Simulation summary

ordered GaP0.25As0.75 (P-4m2, tetragonal) by PBE+D3(BJ) -> E_form -0.34 eV/atom
ordered Si0.5Sn0.5 (Pm-3m, cubic) by PET-OMat-S (machine-learned potential) -> cell volume per atom 21.5 Å³ per atom
ordered Cd0.5Hg0.5Se (P3m1, trigonal), -4.5% (11-20) biaxial strain, out-of-plane dimension fixed by HSE -> computed electronic band gap 0.52 eV
barium disilicide (P6/mmm, hexagonal) by PBE+D3(BJ) -> cell volume per atom 24.1 Å³ per atom; vs experimental value: volume = 26.87 Å³/atom (diffraction)